Relaxed structures from a DFT study of Sc on C's site in SiC (F-43m)

They can include metastable forms and reference structures, such as a clean host or a free molecule. Learned potentials proposed many of the starting structures, and made any amorphous part.

A periodic cell (C35ScSi36, charge +2, net moment 1 μB), relaxed in HSE06 with forces of up to 0.20 eV/Å left:
72
Lattice="0 -4.3567 8.7134 8.7134 0 4.3567 -4.3567 8.7134 0" pbc="T T T"
Si 0.039 0.128 0.089
C -1.219 3.343 1.069
Sc 1.846 1.808 1.883
Si -2.256 4.398 2.202
Si 0.047 6.475 2.204
Si -0.422 2.223 2.258
Si 2.395 -0.441 2.433
C 3.286 1.037 3.306
C 1.033 3.242 3.262
C -1.109 5.439 3.285
C 3.255 5.446 3.287
C 1.099 7.609 3.284
C 1.034 -1.181 3.365
C -1.228 1.047 3.374
Si -0.044 -0.007 4.391
Si 4.389 -0.04 4.406
Si 6.488 2.18 4.356
Si -0.036 4.35 4.382
Si 4.332 4.356 4.372
Si -2.195 6.47 4.443
Si 2.2 6.549 4.379
Si 2.157 2.174 4.452
C 1.054 1.094 5.445
C 1.118 5.428 5.419
C 3.26 -1.106 5.465
C 5.434 1.086 5.47
C -1.112 3.245 5.458
C 3.259 3.26 5.46
C -3.297 5.409 5.494
C 5.395 5.464 5.46
C 3.277 7.663 5.482
Si -0.049 -2.18 6.525
Si 2.168 0.031 6.508
Si -2.194 4.315 6.549
Si 2.166 4.348 6.549
Si 0.038 6.513 6.502
Si 6.494 -0.025 6.562
Si -0.03 2.171 6.556
Si 4.348 2.175 6.557
Si 4.309 6.524 6.552
C 1.032 -1.027 7.533
C -1.009 5.388 7.533
C 5.419 -1.116 7.636
C -1.12 1.079 7.63
C 3.25 1.085 7.628
C 1.08 3.247 7.627
C 5.414 3.27 7.649
C 3.241 5.431 7.639
C -3.278 3.297 7.688
Si 2.246 -2.126 8.33
Si 6.52 -2.189 8.713
Si -0.033 -0.001 8.711
Si 4.346 0 8.702
Si -2.209 2.157 8.72
Si 2.176 2.177 8.719
Si 0.016 4.334 8.715
Si 4.325 4.348 8.738
Si 6.455 2.175 8.778
C 5.454 -3.296 9.809
C 3.25 -1.132 9.766
C 7.579 -1.097 9.808
C 1.091 1.059 9.793
C -1.028 3.171 9.79
C 3.25 3.257 9.829
C 5.38 1.081 9.856
Si 4.436 -2.201 10.887
Si 6.504 -0.002 10.901
Si 2.173 0.058 10.892
Si 4.338 2.199 10.938
Si 2.191 4.348 10.922
C 7.61 -3.241 12.012
C 5.408 -1.089 11.989

A periodic cell (C35ScSi36, charge +4, net moment 1 μB), relaxed in DD-RSH-CAM:
72
Lattice="0 -4.3567 8.7134 8.7134 0 4.3567 -4.3567 8.7134 0" pbc="T T T"
C -1.142 3.289 1.059
Si -0.173 2.183 2.169
Si -2.227 4.362 2.178
Si 0.052 6.476 2.194
Si 2.554 -0.554 2.74
C 3.26 1.071 3.248
C 1.078 3.215 3.183
C -1.144 1.076 3.282
C -1.114 5.435 3.268
C 3.242 5.434 3.259
C 1.089 7.615 3.272
C 1.012 -1.181 3.363
Si 2.147 2.193 4.335
Si 6.487 2.2 4.348
Si -0.03 4.321 4.337
Si -0.051 0.009 4.373
Si 4.418 -0.006 4.399
Si 8.533 -0.007 4.357
Si 4.322 4.361 4.358
Si 2.165 6.508 4.352
Si -2.218 6.419 4.458
C 3.242 -1.094 5.444
C 1.036 1.14 5.392
C 3.241 3.254 5.426
C 1.088 5.406 5.41
C 5.437 1.104 5.459
C -1.124 3.281 5.455
C -3.323 5.402 5.498
C 5.41 5.448 5.452
C 3.215 7.607 5.481
Si 2.138 0.115 6.431
Si -0.054 -2.177 6.519
Si 6.499 -0.002 6.549
Si -0.044 2.194 6.534
Si 4.339 2.194 6.527
Si 2.169 4.339 6.525
Si 0.06 6.525 6.482
Si 4.316 6.502 6.539
Si -2.219 4.347 6.554
C 1.012 -0.998 7.528
C 5.423 -1.094 7.625
C -1.128 1.116 7.631
C 3.244 1.089 7.611
C 1.071 3.253 7.613
C 5.417 3.27 7.625
C 3.236 5.43 7.625
C -1.097 5.458 7.637
C -3.292 3.325 7.71
Si 2.564 -1.619 8.14
Si 6.531 -2.175 8.704
Si -0.045 0.03 8.708
Si 4.403 0.065 8.705
Si -2.222 2.169 8.74
Si 2.165 2.179 8.712
Si 6.497 2.201 8.727
Si 0.071 4.348 8.71
Si 4.318 4.339 8.714
Sc 2.167 -3.267 9.8
C 5.45 -3.269 9.798
C 3.259 -1.106 9.771
C 7.582 -1.079 9.806
C 1.081 1.072 9.78
C 5.425 1.123 9.835
C -1.094 3.278 9.83
C 3.243 3.26 9.811
Si 4.427 -2.171 10.887
Si 2.156 0.003 10.868
Si 6.511 0.018 10.9
Si 4.318 2.192 10.912
Si 2.167 4.349 10.887
C 7.567 -3.237 11.977
C 5.41 -1.069 11.982

A periodic cell (C35ScSi36, charge +3), relaxed in DD-RSH-CAM:
72
Lattice="0 -4.3567 8.7134 8.7134 0 4.3567 -4.3567 8.7134 0" pbc="T T T"
C -1.145 3.288 1.058
Si -0.169 2.177 2.162
Si -2.224 4.36 2.181
Si 0.043 6.483 2.199
Si 2.562 -0.543 2.742
C 1.076 3.216 3.184
C -1.144 1.079 3.283
C 3.277 1.086 3.252
C -1.113 5.423 3.27
C 3.241 5.434 3.259
C 1.097 7.614 3.272
C 1.005 -1.181 3.363
Si 2.152 2.195 4.33
Si 6.482 2.199 4.349
Si -0.031 4.32 4.338
Si -0.048 0.009 4.371
Si 4.405 -0.008 4.386
Si 8.533 -0.001 4.361
Si 4.323 4.364 4.358
Si -2.216 6.432 4.446
Si 2.161 6.509 4.351
C 3.243 -1.094 5.442
C 1.044 1.138 5.391
C 3.242 3.259 5.424
C 1.083 5.411 5.412
C 5.433 1.1 5.459
C -1.122 3.276 5.457
C -3.316 5.404 5.499
C 5.412 5.451 5.455
C 3.214 7.608 5.478
Si 2.142 0.1 6.444
Si -0.053 -2.173 6.52
Si -0.039 2.191 6.532
Si 4.337 2.195 6.527
Si 2.164 4.342 6.525
Si 0.044 6.528 6.498
Si 4.316 6.509 6.542
Si 6.497 -0.002 6.55
Si -2.214 4.344 6.558
C 1.002 -0.995 7.524
C 5.433 -1.093 7.625
C -1.128 1.116 7.631
C 3.246 1.101 7.61
C 1.07 3.252 7.612
C 5.417 3.271 7.625
C -1.081 5.442 7.632
C 3.236 5.43 7.625
C -3.299 3.323 7.71
Si 2.554 -1.644 8.148
Si 6.529 -2.173 8.703
Si -0.045 0.027 8.707
Si 4.391 0.055 8.699
Si -2.218 2.176 8.743
Si 2.165 2.178 8.71
Si 6.497 2.201 8.726
Si 0.065 4.343 8.711
Si 4.322 4.342 8.716
Sc 2.165 -3.275 9.803
C 5.45 -3.269 9.798
C 3.271 -1.099 9.768
C 7.58 -1.078 9.805
C 1.08 1.07 9.783
C 5.422 1.123 9.83
C -1.078 3.269 9.832
C 3.243 3.262 9.809
Si 4.42 -2.166 10.883
Si 2.158 -0.003 10.866
Si 6.508 0.021 10.898
Si 4.318 2.193 10.911
Si 2.164 4.348 10.887
C 7.565 -3.237 11.976
C 5.41 -1.066 11.982

A periodic cell (C35ScSi36, charge +2, net moment 1 μB), relaxed in DD-RSH-CAM with forces of up to 0.29 eV/Å left:
72
Lattice="0 -4.3567 8.7134 8.7134 0 4.3567 -4.3567 8.7134 0" pbc="T T T"
Si 0.009 0.127 0.054
C -1.219 3.345 1.062
Sc 1.853 1.691 1.889
Si -2.258 4.4 2.198
Si 0.05 6.479 2.198
Si -0.419 2.228 2.251
Si 2.576 -0.529 2.612
C 1.036 3.212 3.245
C 1.03 -1.139 3.348
C 3.32 1.058 3.342
C -1.111 5.436 3.279
C 3.247 5.432 3.276
C 1.108 7.608 3.282
C -1.226 1.053 3.372
Si -0.045 0.007 4.393
Si 4.408 -0.043 4.424
Si 6.483 2.185 4.353
Si -0.032 4.337 4.368
Si 4.331 4.36 4.37
Si -2.198 6.475 4.444
Si 2.2 6.54 4.37
Si 2.162 2.18 4.453
C 1.058 1.1 5.449
C 1.114 5.425 5.412
C 3.259 -1.106 5.475
C 5.444 1.09 5.481
C -1.116 3.245 5.451
C 3.261 3.266 5.463
C -3.303 5.415 5.489
C 5.396 5.473 5.459
C 3.274 7.667 5.472
Si -0.055 -2.171 6.518
Si 2.167 0.033 6.512
Si -2.198 4.317 6.541
Si 2.168 4.355 6.547
Si 0.036 6.511 6.502
Si 4.317 6.543 6.546
Si 6.497 -0.024 6.566
Si -0.031 2.179 6.555
Si 4.346 2.175 6.56
C 1.024 -1.025 7.532
C -1.018 5.39 7.529
C 5.416 -1.115 7.634
C -1.125 1.093 7.632
C 3.248 1.083 7.632
C 1.08 3.254 7.626
C 5.411 3.273 7.647
C 3.245 5.445 7.634
C -3.29 3.299 7.678
Si 2.226 -2.133 8.332
Si 6.519 -2.183 8.712
Si -0.039 0.006 8.706
Si 4.332 -0.015 8.706
Si -2.216 2.177 8.724
Si 2.171 2.177 8.717
Si 0.016 4.346 8.709
Si 4.321 4.353 8.731
Si 6.448 2.176 8.775
C 5.451 -3.289 9.807
C 3.228 -1.163 9.769
C 7.577 -1.086 9.804
C 1.088 1.054 9.791
C -1.044 3.212 9.781
C 3.245 3.26 9.822
C 5.372 1.078 9.852
Si 4.433 -2.195 10.891
Si 2.161 0.024 10.884
Si 6.501 0.007 10.902
Si 4.326 2.193 10.929
Si 2.185 4.35 10.913
C 7.596 -3.233 11.996
C 5.408 -1.081 11.989

A periodic cell (C35ScSi36, charge +1), relaxed in DD-RSH-CAM:
72
Lattice="0 -4.3567 8.7134 8.7134 0 4.3567 -4.3567 8.7134 0" pbc="T T T"
Si 0.155 0.174 0.166
C -1.217 3.367 1.047
Sc 1.868 1.861 1.869
Si 2.223 -0.401 2.229
Si -0.401 2.222 2.202
Si -2.237 4.414 2.186
Si 0.058 6.487 2.19
C 1.051 3.271 3.244
C 3.27 1.035 3.26
C -1.212 1.06 3.349
C -1.089 5.444 3.273
C 3.279 5.466 3.276
C 1.117 7.618 3.269
C 1.049 -1.214 3.366
Si 6.509 2.185 4.334
Si -0.022 -0.01 4.357
Si 4.372 -0.03 4.355
Si 2.176 2.183 4.42
Si -0.013 4.36 4.36
Si 4.351 4.366 4.354
Si -2.178 6.48 4.418
Si 2.226 6.573 4.369
C 3.274 -1.098 5.444
C 1.073 1.104 5.415
C 5.439 1.089 5.437
C -1.091 3.254 5.439
C 3.274 3.271 5.442
C 1.135 5.446 5.404
C 5.406 5.474 5.446
C -3.273 5.409 5.482
C 3.301 7.679 5.471
Si -0.03 -2.177 6.51
Si 2.187 0.043 6.482
Si 6.508 -0.015 6.537
Si -0.011 2.175 6.531
Si 4.366 2.183 6.534
Si -2.173 4.32 6.538
Si 2.175 4.354 6.53
Si 0.05 6.526 6.488
Si 4.313 6.527 6.546
C 1.051 -1.003 7.495
C -0.993 5.401 7.518
C 5.434 -1.103 7.619
C -1.1 1.076 7.6
C 3.268 1.098 7.608
C 1.094 3.252 7.61
C 5.433 3.277 7.63
C 3.248 5.426 7.626
C -3.249 3.306 7.682
Si 2.216 -2.139 8.317
Si 6.53 -2.187 8.697
Si -0.011 0.007 8.69
Si 4.357 0.008 8.688
Si -2.179 2.155 8.697
Si 2.192 2.184 8.706
Si 0.022 4.332 8.708
Si 4.345 4.354 8.725
Si 6.478 2.182 8.759
C 3.268 -1.11 9.749
C 5.474 -3.294 9.801
C 7.595 -1.095 9.784
C 1.113 1.067 9.778
C 5.399 1.095 9.839
C -0.993 3.139 9.773
C 3.271 3.265 9.817
Si 4.44 -2.199 10.871
Si 6.52 0 10.877
Si 2.197 0.079 10.879
Si 4.365 2.218 10.934
Si 2.223 4.359 10.925
C 7.658 -3.239 12.021
C 5.423 -1.083 11.968

A periodic cell (C35ScSi36, net moment 1 μB), relaxed in DD-RSH-CAM with forces of up to 0.20 eV/Å left:
72
Lattice="0 -4.3567 8.7134 8.7134 0 4.3567 -4.3567 8.7134 0" pbc="T T T"
Si 0.048 0.133 0.095
C -1.225 3.357 1.055
Sc 1.771 1.492 1.813
Si 2.155 4.35 2.17
Si -2.255 4.4 2.198
Si 0.031 6.5 2.215
Si -0.394 2.285 2.279
Si 2.667 -0.582 2.697
C 1.044 3.226 3.243
C 1.022 -1.113 3.338
C 3.318 1.076 3.341
C -1.11 5.41 3.283
C 3.244 5.422 3.271
C 1.134 7.605 3.287
C -1.222 1.066 3.37
Si 4.386 -0.059 4.402
Si -0.042 0.017 4.385
Si 2.161 2.184 4.408
Si 6.489 2.18 4.353
Si -0.028 4.319 4.358
Si 4.332 4.362 4.366
Si -2.181 6.498 4.425
Si 2.204 6.534 4.367
C 1.064 1.109 5.442
C 1.105 5.424 5.414
C 3.26 -1.107 5.504
C 5.441 1.086 5.477
C -1.12 3.246 5.456
C 3.257 3.267 5.455
C -3.295 5.422 5.485
C 5.395 5.482 5.462
C 3.256 7.649 5.464
Si -0.048 -2.172 6.528
Si 2.167 0.036 6.517
Si -2.201 4.322 6.55
Si 2.166 4.355 6.543
Si 0.035 6.513 6.51
Si 4.315 6.562 6.547
Si 6.507 -0.018 6.56
Si -0.03 2.182 6.552
Si 4.344 2.175 6.551
C 1.021 -1.012 7.535
C -1.019 5.395 7.533
C 5.423 -1.11 7.634
C -1.126 1.097 7.63
C 3.249 1.089 7.634
C 1.081 3.256 7.627
C 5.404 3.275 7.644
C 3.244 5.446 7.636
C -3.304 3.28 7.656
Si 2.252 -2.089 8.354
Si 6.517 -2.179 8.717
Si -0.04 0.013 8.711
Si 4.323 -0.025 8.71
Si -2.218 2.194 8.719
Si 2.165 2.176 8.722
Si 0.006 4.35 8.71
Si 4.325 4.358 8.732
Si 6.449 2.177 8.773
C 5.446 -3.285 9.812
C 3.225 -1.15 9.772
C 7.581 -1.084 9.807
C 1.082 1.059 9.799
C 5.373 1.077 9.843
C -1.054 3.233 9.767
C 3.245 3.262 9.816
Si 4.394 -2.193 10.891
Si 6.499 0.006 10.902
Si 4.322 2.188 10.927
Si 2.191 4.351 10.922
C 7.605 -3.24 12
C 5.407 -1.084 11.986

A periodic cell (C35ScSi36, net moment 1 μB), relaxed in DD-RSH-CAM with forces of up to 0.28 eV/Å left:
72
Lattice="0 -4.3567 8.7134 8.7134 0 4.3567 -4.3567 8.7134 0" pbc="T T T"
C -1.053 3.241 1.067
Si 0.171 2.007 2.009
Si -2.147 4.318 2.183
Si 2.175 4.381 2.2
Si -0.012 6.535 2.215
Si 2.257 -0.072 2.601
C -1.044 1.077 3.248
C 1.113 3.241 3.225
C -1.092 5.423 3.279
C 3.25 5.459 3.287
C 1.085 7.625 3.28
C 1.045 -1.182 3.4
C 3.364 1.144 3.395
Si -2.145 2.181 4.328
Si 0.001 4.314 4.327
Si 3.937 8.637 4.276
Si -0.025 0.009 4.384
Si 4.409 0.007 4.411
Si 2.185 2.231 4.37
Si 6.515 2.217 4.36
Si 4.335 4.37 4.37
Si -2.171 6.486 4.406
Si 2.127 6.492 4.369
C 3.267 -1.082 5.448
C 1.084 1.138 5.425
C -1.092 3.265 5.442
C 5.478 1.1 5.487
C 3.264 3.294 5.474
C -3.295 5.428 5.475
C 1.045 5.418 5.451
C 5.44 5.43 5.478
C 3.155 7.529 5.502
Si -0.027 -2.156 6.536
Si 4.351 -2.155 6.542
Si 2.18 0.062 6.487
Si -0.012 2.197 6.537
Si 4.363 2.198 6.546
Si -2.197 4.347 6.483
Si 2.166 4.37 6.548
Si 6.538 0.002 6.581
Si 4.342 6.523 6.568
C 1.038 -0.959 7.524
C 5.435 -1.08 7.641
C -1.11 1.119 7.626
C 3.265 1.111 7.619
C -3.341 3.266 7.643
C 1.072 3.273 7.628
C 5.454 3.27 7.63
C 3.247 5.445 7.647
C -1.117 5.503 7.626
Si 2.248 -1.768 8.626
Si 6.521 -2.158 8.721
Si -0.027 0.028 8.714
Si 4.395 0.062 8.713
Si -2.207 2.122 8.733
Si 2.167 2.183 8.712
Si 4.344 4.349 8.712
Si 0.034 4.37 8.71
Sc 1.812 -4.013 9.063
C 5.402 -3.245 9.791
C 7.593 -1.072 9.818
C 3.349 -0.959 9.842
C 1.076 1.103 9.809
C 5.465 1.139 9.798
C 3.242 3.274 9.794
C -1.105 3.278 9.869
Si 4.352 -2.142 10.911
Si 6.512 0.023 10.899
Si 4.32 2.187 10.889
Si 2.119 4.356 10.852
C 7.491 -3.219 11.889
C 5.428 -1.054 11.995

A periodic cell (C35ScSi36, charge +5), relaxed in DD-RSH-CAM with forces of up to 0.31 eV/Å left:
72
Lattice="0 -4.3567 8.7134 8.7134 0 4.3567 -4.3567 8.7134 0" pbc="T T T"
C -1.173 3.316 1.056
Sc 1.986 1.786 1.603
Si -2.246 4.389 2.184
Si 0.052 6.484 2.206
Si -0.373 2.228 2.254
Si 2.45 -0.504 2.524
C 1.078 3.173 3.146
C 3.245 1.049 3.233
C 1.033 -1.173 3.344
C -1.19 1.046 3.329
C -1.1 5.436 3.267
C 3.259 5.439 3.271
C 1.094 7.616 3.274
Si 6.5 2.183 4.343
Si -0.032 4.328 4.343
Si -0.043 -0.011 4.385
Si 4.409 -0.033 4.402
Si 8.639 0.014 4.401
Si 2.157 2.173 4.39
Si 4.338 4.354 4.359
Si -2.191 6.443 4.443
Si 2.187 6.528 4.358
C 1.043 1.113 5.417
C 5.434 1.098 5.447
C -1.103 3.268 5.45
C 3.251 3.253 5.426
C 1.112 5.392 5.397
C 5.409 5.454 5.442
C 3.254 -1.103 5.468
C -3.298 5.412 5.484
C 3.244 7.619 5.481
Si -0.029 -2.194 6.53
Si 6.495 -0.018 6.535
Si 2.164 0.103 6.462
Si -0.03 2.192 6.55
Si 4.354 2.192 6.528
Si -2.21 4.338 6.547
Si 2.177 4.333 6.537
Si 0.092 6.511 6.464
Si 4.316 6.497 6.536
C 5.429 -1.106 7.628
C 1.052 -1.045 7.587
C -1.108 1.094 7.627
C 3.256 1.098 7.615
C 1.078 3.261 7.622
C 5.425 3.271 7.628
C -1.073 5.413 7.619
C 3.249 5.425 7.622
C -3.275 3.305 7.686
Si 2.615 -1.72 8.104
Si 6.551 -2.19 8.707
Si -0.029 0.028 8.714
Si 4.434 0.095 8.688
Si -2.214 2.155 8.713
Si 2.178 2.199 8.711
Si 4.33 4.344 8.72
Si 0.045 4.351 8.724
Si 6.481 2.203 8.757
C 3.312 -1.053 9.746
C 5.478 -3.286 9.798
C 7.603 -1.097 9.814
C 1.085 1.091 9.778
C -1.078 3.237 9.78
C 3.26 3.259 9.817
C 5.433 1.115 9.852
Si 4.501 -2.182 10.876
Si 6.534 0.007 10.899
Si 2.175 0.087 10.867
Si 4.34 2.199 10.915
Si 2.2 4.344 10.904
C 7.609 -3.247 12.003
C 5.431 -1.075 11.984

A periodic cell (C35ScSi36, charge -1, net moment 2 μB), relaxed in DD-RSH-CAM with forces of up to 0.20 eV/Å left:
72
Lattice="0 -4.3567 8.7134 8.7134 0 4.3567 -4.3567 8.7134 0" pbc="T T T"
C -1.054 3.239 1.072
Si 0.178 1.997 1.998
Si -2.147 4.322 2.181
Si 2.176 4.385 2.199
Si -0.016 6.533 2.205
Si 2.26 -0.051 2.579
C -1.04 1.081 3.245
C 1.114 3.238 3.224
C -1.09 5.422 3.28
C 3.25 5.46 3.287
C 1.083 7.624 3.28
C 1.053 -1.173 3.393
C 3.366 1.143 3.404
Si -2.141 2.175 4.333
Si 0.003 4.317 4.331
Si 3.931 8.637 4.278
Si -0.024 0.014 4.386
Si 4.409 0.009 4.418
Si 2.187 2.228 4.375
Si 6.512 2.216 4.365
Si 4.332 4.372 4.374
Si -2.168 6.486 4.407
Si 2.128 6.492 4.374
C 3.268 -1.079 5.448
C 1.084 1.136 5.428
C -1.09 3.264 5.44
C 5.479 1.1 5.489
C 3.263 3.293 5.477
C -3.3 5.432 5.471
C 1.049 5.417 5.451
C 5.435 5.426 5.479
C 3.151 7.531 5.504
Si -0.03 -2.159 6.532
Si 4.346 -2.161 6.538
Si 2.182 0.061 6.489
Si -0.016 2.193 6.536
Si 4.36 2.195 6.544
Si -2.19 4.358 6.474
Si 2.164 4.374 6.547
Si 6.539 0.008 6.58
Si 4.343 6.523 6.564
C 1.042 -0.966 7.531
C 5.434 -1.078 7.64
C -1.109 1.114 7.625
C 3.263 1.111 7.621
C -3.34 3.259 7.636
C 1.068 3.274 7.63
C 5.454 3.269 7.632
C 3.247 5.447 7.645
C -1.115 5.502 7.617
Si 2.254 -1.783 8.645
Si 6.522 -2.16 8.725
Si -0.028 0.027 8.72
Si 4.394 0.069 8.715
Si -2.199 2.114 8.744
Si 2.166 2.182 8.717
Si 0.025 4.381 8.719
Si 4.34 4.354 8.715
Sc 1.816 -4.023 9.051
C 5.406 -3.241 9.791
C 7.594 -1.071 9.817
C 3.351 -0.948 9.843
C 1.077 1.1 9.81
C 5.465 1.14 9.797
C 3.242 3.273 9.794
C -1.102 3.269 9.866
Si 2.119 4.36 10.848
Si 4.341 -2.149 10.902
Si 6.511 0.026 10.896
Si 4.322 2.186 10.888
C 7.486 -3.218 11.892
C 5.423 -1.054 11.994

A periodic cell (C35ScSi36, charge -1), relaxed in DD-RSH-CAM with forces of up to 0.10 eV/Å left:
72
Lattice="0 -4.3567 8.7134 8.7134 0 4.3567 -4.3567 8.7134 0" pbc="T T T"
C -1.06 3.246 1.075
Si 0.182 1.996 2.002
Si -2.149 4.322 2.183
Si 2.172 4.371 2.204
Si -0.017 6.538 2.217
Si 2.318 -0.133 2.613
C 1.105 3.246 3.234
C -1.051 1.087 3.256
C -1.092 5.42 3.281
C 3.249 5.454 3.285
C 1.09 7.624 3.279
C 1.037 -1.186 3.396
C 3.369 1.154 3.389
Si 3.927 8.585 4.214
Si -2.15 2.182 4.336
Si 0.001 4.317 4.335
Si -0.026 0.014 4.376
Si 4.407 0.007 4.403
Si 2.182 2.232 4.362
Si 6.524 2.216 4.364
Si 4.336 4.371 4.369
Si -2.172 6.487 4.403
Si 2.133 6.494 4.368
C 3.266 -1.078 5.443
C 1.084 1.14 5.424
C -1.097 3.271 5.45
C 1.045 5.423 5.45
C 5.478 1.1 5.488
C 3.263 3.292 5.474
C -3.292 5.426 5.481
C 5.44 5.436 5.477
C 3.161 7.527 5.507
Si -0.031 -2.154 6.532
Si 4.344 -2.15 6.546
Si 2.178 0.057 6.489
Si -0.017 2.199 6.538
Si 4.362 2.199 6.548
Si -2.2 4.347 6.51
Si 2.162 4.37 6.549
Si 6.548 0.008 6.581
Si 4.34 6.521 6.57
C 1.026 -0.962 7.52
C 5.441 -1.079 7.634
C -1.11 1.124 7.631
C 3.262 1.111 7.62
C -3.34 3.26 7.642
C 1.066 3.274 7.628
C 5.453 3.271 7.632
C 3.246 5.441 7.649
C -1.114 5.51 7.622
Si 2.298 -1.753 8.575
Si 6.519 -2.157 8.719
Si -0.031 0.023 8.718
Si 4.395 0.057 8.711
Si -2.207 2.144 8.732
Si 2.162 2.183 8.713
Si 4.343 4.348 8.715
Si 0.013 4.37 8.709
Sc 1.783 -3.972 9.112
C 5.397 -3.247 9.786
C 7.591 -1.068 9.814
C 1.077 1.097 9.811
C 5.457 1.141 9.8
C 3.24 3.271 9.79
C 3.354 -0.962 9.85
C -1.097 3.271 9.873
Si 2.12 4.354 10.849
Si 4.357 -2.138 10.911
Si 6.512 0.028 10.901
Si 4.318 2.196 10.9
C 7.49 -3.212 11.879
C 5.436 -1.055 11.997

A periodic cell (C35ScSi36, charge +1, net moment 2 μB), relaxed in DD-RSH-CAM with forces of up to 0.11 eV/Å left:
72
Lattice="0 -4.3567 8.7134 8.7134 0 4.3567 -4.3567 8.7134 0" pbc="T T T"
Si 0.058 0.118 0.09
C -1.205 3.358 1.04
Sc 1.814 1.652 1.765
Si -2.24 4.41 2.178
Si 0.064 6.486 2.184
Si -0.388 2.305 2.282
Si 2.536 -0.52 2.551
C 1.058 3.248 3.221
C 1.032 -1.158 3.346
C -1.198 1.065 3.347
C 3.308 1.056 3.293
C -1.097 5.444 3.266
C 3.263 5.441 3.26
C 1.118 7.615 3.267
Si 6.505 2.184 4.335
Si -0.014 4.343 4.347
Si 4.345 4.366 4.347
Si -0.029 0.01 4.372
Si 4.398 -0.031 4.383
Si 2.171 2.189 4.392
Si -2.184 6.483 4.427
Si 2.209 6.545 4.354
C 1.074 1.115 5.417
C -1.101 3.261 5.438
C 3.27 3.27 5.432
C 1.119 5.433 5.399
C 5.407 5.48 5.443
C 3.27 -1.097 5.46
C 5.452 1.093 5.455
C -3.283 5.417 5.481
C 3.269 7.651 5.454
Si -0.035 -2.175 6.519
Si 6.519 -0.014 6.541
Si 2.18 0.052 6.49
Si -0.016 2.188 6.532
Si 4.359 2.186 6.532
Si -2.187 4.324 6.545
Si 2.176 4.355 6.524
Si 0.051 6.52 6.494
Si 4.318 6.544 6.531
C 1.031 -1.001 7.514
C -1.005 5.396 7.535
C 5.44 -1.103 7.616
C -1.109 1.096 7.607
C 3.268 1.1 7.611
C 1.094 3.258 7.609
C 5.428 3.281 7.625
C 3.255 5.439 7.62
C -3.28 3.288 7.654
Si 2.366 -1.972 8.286
Si 6.533 -2.178 8.697
Si -0.024 0.02 8.69
Si 4.358 0.003 8.686
Si -2.2 2.179 8.7
Si 2.188 2.185 8.7
Si 0.03 4.346 8.699
Si 4.339 4.356 8.717
Si 6.473 2.188 8.757
C 5.465 -3.285 9.794
C 3.27 -1.111 9.755
C 7.596 -1.088 9.792
C 1.106 1.063 9.774
C 5.399 1.093 9.827
C -1.017 3.196 9.761
C 3.261 3.267 9.805
Si 4.426 -2.19 10.87
Si 2.182 0.029 10.868
Si 6.515 0.008 10.881
Si 4.346 2.199 10.913
Si 2.204 4.357 10.907
C 7.623 -3.243 11.994
C 5.42 -1.081 11.97

A periodic cell (C35ScSi36, charge +2, net moment 3 μB), relaxed in DD-RSH-CAM with forces of up to 0.13 eV/Å left:
72
Lattice="0 -4.3567 8.7134 8.7134 0 4.3567 -4.3567 8.7134 0" pbc="T T T"
Si 0.043 0.068 0.087
C -1.204 3.341 1.063
Sc 1.754 1.682 1.774
Si -2.26 4.408 2.2
Si 0.05 6.476 2.201
Si -0.433 2.391 2.395
Si 2.458 -0.494 2.499
C 3.265 1.042 3.293
C 1.047 3.258 3.261
C -1.112 5.441 3.286
C 3.251 5.431 3.282
C 1.095 7.607 3.286
C 1.023 -1.178 3.365
C -1.193 1.053 3.352
Si -0.037 -0.008 4.395
Si 4.377 -0.034 4.396
Si 2.154 2.177 4.421
Si 6.496 2.165 4.355
Si -0.032 4.355 4.386
Si 4.331 4.351 4.367
Si -2.202 6.47 4.447
Si 2.19 6.535 4.374
C 1.055 1.101 5.441
C 1.104 5.427 5.429
C 3.254 -1.104 5.473
C 5.433 1.083 5.468
C -1.115 3.252 5.46
C 3.255 3.258 5.453
C -3.298 5.405 5.498
C 5.392 5.465 5.457
C 3.254 7.634 5.474
Si -0.049 -2.194 6.537
Si 2.167 0.048 6.504
Si 4.346 2.174 6.55
Si 2.162 4.342 6.547
Si 0.044 6.519 6.507
Si 4.302 6.524 6.55
Si 6.505 -0.021 6.55
Si -0.032 2.176 6.555
Si -2.206 4.315 6.559
C 1.027 -1.026 7.547
C 5.427 -1.108 7.636
C -1.121 1.077 7.626
C 3.252 1.089 7.63
C 1.077 3.248 7.629
C 5.418 3.268 7.644
C -1.035 5.391 7.566
C 3.24 5.425 7.639
C -3.285 3.264 7.663
Si 2.384 -1.956 8.297
Si 6.52 -2.192 8.717
Si -0.031 0.013 8.712
Si 4.354 0.006 8.706
Si -2.211 2.157 8.715
Si 2.173 2.177 8.721
Si 0.017 4.335 8.723
Si 4.324 4.344 8.738
Si 6.457 2.177 8.783
C 5.449 -3.295 9.812
C 3.25 -1.117 9.782
C 7.587 -1.102 9.811
C 1.092 1.057 9.795
C 5.392 1.077 9.847
C -1.032 3.175 9.779
C 3.249 3.254 9.825
Si 4.412 -2.205 10.889
Si 2.17 0.035 10.892
Si 6.506 -0.012 10.901
Si 4.333 2.183 10.927
Si 2.188 4.345 10.923
C 7.611 -3.263 12.012
C 5.41 -1.097 11.991
